Computed values

Compound  Space group  System  Method  Formation enthalpy [eV atom⁻¹]  measured
IrSiZr  #62  -  r2SCAN  -1.20  -
FeNb8  #69  -  r2SCAN  0.05  -
Sc8V7WO32  P1  -  r2SCAN  -3.09  -
Li2Ba4Cd3As6  Cmcm  -  r2SCAN+rVV10  -1.03  -
YMgGe  P-62m  -  r2SCAN  -0.68  -
CaCd3Mg8S12  #1  -  r2SCANh  -1.50  -
CaRh2Ta  #123  -  r2SCAN  -0.53  -
Ca25Mg7O32  Fmmm  -  r2SCAN0  -3.09  -
Br2C3Ca3  #63  -  r2SCAN+rVV10  -1.07  -
EuNiSi3  I4mm  -  r2SCAN  -0.58  -
Cu3SSe3Ta  #160  -  r2SCAN  -0.64  -
Ca7MgSc16Se32  #12  no spin  HSEsol  -2.01  -
Hf3N4Sc2  #12  -  r2SCAN  -1.84  -
O32Sr23YZr4  #65  -  r2SCAN0  -3.15  -
O36VZn35  #156  -  r2SCAN  -1.65  -
Ru27Si26  Pm-3m  no spin  r2SCAN  -0.65  -
CsCl-type IrY  -  -  r2SCAN  -0.86  formation enthalpy = -132 kJ/mol, or -0.683 eV/atom (powder, direct synthesis calorimetry at 1473 K)
FeCu2Al4  I4/mmm  -  r2SCAN  -0.21  -
Ba16Cu15GaO24  #8  -  r2SCAN  -1.84  -
ClO4Y3  #63  -  r2SCAN  -3.70  -
As8In7S32V  #82  -  r2SCAN+rVV10  -0.32  -
CuLuS3Sr  #63  -  r2SCAN  -1.92  -
BeCd4Te5  #160  -  r2SCAN+rVV10  -0.45  -
CaScAs  I4/mmm  -  PBEsol  -1.00  -
Cu2Hg3S4  #60  -  r2SCAN+rVV10  -0.11  -
RbNbSBr4  P4/n  -  r2SCAN  -1.29  -
inverse spinel NiFe2O4  Imma  -  r2SCAN+rVV10  -1.62  NiFe2O4 (cubic, Fd-3m): formation enthalpy = -1077 kJ/mol
ZrTa3Si4  Pm-3m  no spin  r2SCAN  -0.20  -
Mg2Ti4O9  P-3  -  r2SCAN  -3.21  -
Mo3W5  #123  -  r2SCAN+rVV10  0.00  -
Zr7Se  Fm-3m  -  r2SCAN  -0.13  -
NbTa7  #139  -  r2SCAN  0.00  -